Calculated properties

VMo3S7Se (P3m1, trigonal) | HSE | calculated electronic band gap: 0.00 eV
CdIr4 (R-3m, rhombohedral), (0001)-plane biaxial strain: +1.5% | GGA-PBEsol | calculated electronic band gap: 0.00 eV
Y2ScAlN4 (R3m), R3m order with 30% unlike pairs | GGA-PBEsol (remark: doubtful: the gap is so narrow that the bands may be crossed or inverted) | calculated electronic band gap: 0.11 eV
sodium iron arsenide (P4/nmm, tetragonal), (001)-plane biaxial strain: +1.2% | MS2 | calculated electronic band gap: 0.00 eV
GeSn2SiO8 (C2/m, monoclinic), keeping the HfSn2SiO8 lattice | GGA-PBE | calculated electronic band gap: 0.33 eV
ordered Zr0.5Hf0.5N (P-6m2, hexagonal) | LDA (VWN) | calculated electronic band gap: 0.00 eV
CdCaAsBr (Pmm2, orthorhombic), P = 1 GPa | HSE06@PBE | calculated electronic band gap: 1.72 eV
SnHfS4 (P-4m2, tetragonal) | PBE+SOC | calculated electronic band gap: 0.00 eV
ordered In0.5Al0.5Sb (P-4m2, tetragonal) | HSE | calculated electronic band gap: 0.95 eV
M-type yttrium orthotantalate | HSE06+D3(BJ) | calculated electronic band gap: 5.69 eV; vs experiment: band gap 5.0 eV (transmittance)
WC-type molybdenum mononitride (P-6m2, hexagonal), (0001)-plane biaxial strain: -1.5% | WC | calculated electronic band gap: 0.00 eV; vs experiment: unstrained MoN (hexagonal, ordered, P63mc): band gap 0 eV (a metal, no gap)
rhombohedral lanthanum aluminium oxide (R-3c, rhombohedral) | GW (G₀W₀@PBEsol) | calculated electronic band gap: 5.95 eV; vs experiment: band gap 5.6 eV (single crystal, optical measurement)
GaPt6Sb (P4/mmm, tetragonal) | DFT-LDA | calculated electronic band gap: 0.00 eV
GaAlCu2O4 (P-3m1, trigonal), (0001)-plane biaxial strain: -3% | HSE | calculated electronic band gap: 2.79 eV; vs experiment: unstrained CuAl0.5Ga0.5O2 (alloy, R-3m): band gap 2.84 eV (optical absorption)
Al2SrTe4 (I422, tetragonal) | rev-vdW-DF2 | calculated electronic band gap: 1.57 eV
Al2GaInN4 (I-4, tetragonal), P = 10 GPa | GGA-PBEsol | calculated electronic band gap: 2.34 eV